At the DFT-r2SCAN level, ZrTaC2 (P4/mmm) shows a heat of formation of -0.90 eV atom⁻¹.

According to rSCAN, tetragonal Al1 Ga1 Sb2 (P-4m2) (biaxial ε<sub>∥</sub> = +2.4%, (001) plane) has a V/N of 30.0 Å^3/atom.

In experiments on Ir3 Mo1 (P63/mmc), the volume is 14.29 Å³/atom (diffraction). According to DFT-PBEsol, hexagonal Ir3 Mo1 (P6<sub>3</sub>/mmc) has a V/N of 14.2 Å^3/atom.

At the DFT-PBEsol level, hexagonal C2 Nb1 Ta1 (P-6m2) shows a V/N of 12.9 Å^3/atom.

Experimentally, unstrained BN (F-43m) has a volume of 5.91 Å³/atom (diffraction). According to SevenNet-0 (machine-learned potential), c-boron nitride (biaxial ε<sub>∥</sub> = -0.5%, (111) plane) has a V/N of 5.9 Å^3/atom.

At the Stillinger-Weber (force field) level, sphalerite zinc selenide (biaxial ε<sub>∥</sub> = -0.8%, (001) plane) shows an E<sub>strained</sub> − E<sub>unstrained</sub> of 0.826 meV per atom and a mean in-plane stress (negative in compression) of -0.726 GPa.

According to PET-OMAD-S (machine-learned potential), Li4MgZn3As4 (P-43m) has a VRH shear modulus G of 39.07 GPa, a VRH-averaged elastic modulus E of 94.39 GPa, a maximum phonon frequency at Γ (simulation cell) of 390.6 cm^-1, a ΔE<sub>mix</sub> vs. F-43m LiZnAs and F-43m LiMgAs of 11.88 meV per atom, a ν<sub>H</sub> of 0.208 and a longitudinal sound velocity v<sub>l</sub> (polycrystalline) of 4.955 km s⁻¹.

At the DFT-PBE level, zinc-blende SiGe (F-43m) ((001) biaxial strain, ε<sub>∥</sub> = -1.5%, ε<sub>⊥</sub> = 0) shows a reciprocal of the direction-averaged inverse hole effective mass of 0.144 m₀, an E<sub>strained</sub> − E<sub>unstrained</sub> of 5.758 meV per atom and a mean in-plane stress (negative in compression) of -2.836 GPa.

At the DFT-PBEsol level, CsCl-type RuSi (Pm-3m) (+0.75% uniaxial strain along [110]) shows a V/N of 12.3 Å^3/atom.

According to MACE-MPA-0 (machine-learned potential), Ta2VNbC2 (P3m1) has a heat of formation of -0.56 eV atom⁻¹.

At the DFT-PBEsol level, tetragonal Cu2 P2 Sr1 (I4/mmm) shows a lowest zone-center optical phonon frequency (negative if imaginary) of -47.16 cm^-1.

When Ni3S2 (R32) is measured, the highest zone-centre phonon is 351 cm⁻¹ (Raman). At the DFT-PBEsol level, rhombohedral trinickel disulfide (R32) (remark: without LO-TO splitting) shows a highest-frequency Γ mode without LO–TO splitting of 368 cm^-1.

At the DFT-r2SCAN level, ScCuSn (F-43m) shows a heat of formation of -0.61 eV atom⁻¹.

At the Tersoff (force field) level, 2H-silicon carbide (P6<sub>3</sub>mc) (biaxial ε<sub>∥</sub> = +4.5%, (10-10) plane) shows an E<sub>strained</sub> − E<sub>unstrained</sub> of 65.31 meV per atom and a mean in-plane stress (negative in compression) of 20.85 GPa.

At the PET-OMAD-S (machine-learned potential) level, LiBeAs (P4/nmm) shows a heat of formation of -0.50 eV atom⁻¹.

At the vdW-DF-cx level, tetragonal Al3 As2 Sb1 (I-4m2) shows a V/N of 25.5 Å^3/atom.